Computed values

MACE-MPA-0 (machine-learned potential) gives tetragonal WCrO6 (P4/mmm) a volume per atom of 13.6 Å^3/atom.

When unstrained GaP (F-43m) is measured, the volume is 20.24 Å³/atom (diffraction). GFN1-xTB (tight binding) gives wurtzite GaP (P63mc) (biaxially strained by -0.5% in the (0001) plane) a volume per atom of 22.4 Å^3/atom.